| Compound | Space group | System | Method | Remark | Result | experiment |
|---|---|---|---|---|---|---|
| intermetallic Mg₂YGa₄ | C2/c | (100) facet, 8.1 Å film | GAM | - | near-Fermi-level density of states (DOS, window half-width ≈ 0.2 eV) 0.680 states/eV per atom | - |
| ordered Ti₅Si₀.₅Ge₀.₅ | C2/m | - | r2SCAN | - | avg. distance from Si to its 12 NNs 2.833 Å; avg. distance from Ge to its 12 NNs 2.842 Å | - |
| TaNbPdS₆ (tantalum niobium palladium sulfide) | Cm | - | r2SCAN+SOC | doubtful: it includes the strain energy of another functional's geometry | ΔH_mix relative to Ta₂PdS₆ (C2/m) and Nb₂PdS₆ (C2/m) 0.096 meV atom⁻¹ | - |
| MgCdZn₈Te₁₀ (magnesium cadmium zinc telluride) | P1 | V_{Te}⁰ center (site 7 of 10), 40-atom cell, from the pure elements | LDA | doubtful: it includes the strain energy of another functional's geometry | E_f 3.42 eV | - |
| intermetallic SrCa₂Pd₂ | P4/mbm | (100) facet, 3.9 Å film | HSE06 | - | theoretical bandgap 0.00 eV | - |
| In5Al3P8 | Cm | Ge substituting for P (site 1 of 8), 1 in 16 | HSE06 | doubtful | theoretical largest energy gap near the Fermi level 1.347 eV; net spin magnetic moment per cell 0.000 μB; largest local spin magnetic moment μ_spin 0.000 μB | - |
| ordered Mg₀.₂Cd₀.₈Se | Cm | (010) facet, 6.4 Å film | r2SCAN | - | theoretical bandgap 2.12 eV | - |
| La2Ni4AgP3 | P-4m2 | neutral La vacancy, 30-atom cell | PBEsol | - | average outward breathing displacement of the defect's nearest neighbours -0.064 Å; maximum host-atom displacement 0.663 Å | - |
| SrNiGeN | P4/nmm | - | PET-OMat-S (machine-learned potential) | - | atomic volume 16.7 Å^3/atom | - |
| scandium sesquitelluride | Fddd | (001) facet, 18.2 Å film | HSE06 | - | surface energy γ 0.33 J m⁻² | - |
| CdHgZn₂Te₄ (cadmium mercury zinc telluride) | Pmm2 | - | r2SCAN | - | length of lattice vector a 4.465 Å; cell parameter along the b axis 8.924 Å; length of lattice vector c 6.385 Å | - |
| Ag2AlBS4 | I-4, No. 82 | zinc dopant on a boron site, 1 of 5 replaced | HSE06 | - | theoretical largest energy gap near the Fermi level 3.173 eV; theoretical E_LUMO − E_HOMO 0.000 eV | - |
| ordered PbS₀.₅Se₀.₅ | Cm | V_{Pb}⁰ center (site 2 of 6), 36-atom cell, from the pure elements | LDA | doubtful: it includes the strain energy of another functional's geometry | E_f 2.49 eV | - |
| Sn6Ge5Si | P3m1 | neutral Ge vacancy (site 1 of 5), 36-atom cell | HSE06 | - | near-Fermi-level density of states (DOS, window half-width ≈ 0.4 eV) 0.184 states/eV per atom | - |
| Nb₄AlC₂ (niobium aluminum carbide) | Cmcm | Sn_{Al} center, 1 in 4 | r2SCAN+SOC | - | near-Fermi-level density of states (DOS, window half-width ≈ 0.4 eV) 0.418 states/eV per atom | - |
| intermetallic SrMgLaIn | F4̄3m | (110) facet, 5.6 Å film | HSE03 | - | work function 2.67 eV | - |
| Ba₃CaZn₂N₂Sb₂ | Pm | - | WC | - | ΔEf -0.89 eV atom⁻¹ | - |
| Ru2NiAl2 | I4mm | (110) surface, 8.3 Å film | WC | doubtful: it includes the strain energy of another functional's geometry | surface energy γ 2.15 J m⁻² | - |
| W9Sn2Pt16 | Immm | close pair | HSE06 | doubtful: it includes the strain energy of another functional's geometry | pair interaction energy E_int (negative values indicate attraction) -0.239 eV | - |
| CsRbCa2Bi2 | P4mm | neutral Cs-on-Rb antisite, 24-atom cell | r2SCAN | - | average outward breathing displacement of the defect's nearest neighbours 0.008 Å; maximum host-atom displacement 0.048 Å | - |
| CaGe₂O₅ | P1̄ | Na_{Ge} center (site 1 of 3), 1 in 8 | mBEEF | - | theoretical E_LUMO − E_HOMO 1.166 eV | - |
| Co2Ni3Cu | P-3m1 | (0001) surface, 6.1 Å film | SOGGA | - | net magnetization 0.94 μB/atom | - |
| Y₂ZrP₃ (yttrium zirconium phosphide) | I4/mmm | (100) facet, 3.9 Å film | PBEsol | - | surface energy γ 1.46 J m⁻² | - |
| intermetallic WMoRuPt | Pmmm | - | PBEsol+DMFT | - | maximum PM-phase persistent d-shell moment 0.079 μB; maximum short-time (τ = 0) d-shell moment 1.749 μB; QP mass enhancement 1.089 | - |
| HfPtSe₂Te₂ | - | Pt_{Hf}⁰ center in a sheet, 36-atom cell, from the pure elements | r2SCAN | - | E_f 2.42 eV | - |
| CdSn3Se4 | R-3m | neutral Se vacancy (next to 3 Cd and 3 Sn), 32-atom cell, from the pure elements | PET-OMat-S (machine-learned potential) | - | E_f 1.93 eV | - |
| Ti₂WCo₃Ge₃ (titanium tungsten cobalt germanide) | Amm2 | (010) facet, 15.7 Å film | PBEsol | - | ⟨dNN⟩ 2.411 Å; extent of the slab's atomic coordinates along the surface normal 14.57 Å; shortest interatomic distance 2.284 Å | - |
| sodium zirconium chloride | R3̄ | 2D sheet, 4 layers | rVV10 | - | energy of cleavage 0.21 J m⁻² | - |
| zinc telluride | Pmmn | - | HSE06 | - | atomic volume 31.5 Å^3/atom | ZnTe (F-43m): volume = 28.22 Å³/atom (diffraction) |
| WTiMo₂Se₈ (tungsten titanium molybdenum selenide) | Pmm2 | - | OFR2 | - | near-Fermi-level density of states (DOS, window half-width ≈ 0.4 eV) 0.355 states/eV per atom | - |
| Ca₂CdSbBi | Cmc2₁ | - | PBEsol | - | ΔEf -0.75 eV atom⁻¹ | - |
| RbInPo | Cmcm | (001) facet, 8.3 Å film | LDA | - | E_vac − E_CBM 2.92 eV | - |